{"formula": "titanium(III) oxide", "sg": "I-42d, #122", "xc": "r2SCAN+U", "cell volume per atom [Å^3/atom]": 11, "observed": "Ti2O3 (R-3c): volume = 10.44 Å³/atom (diffraction)"}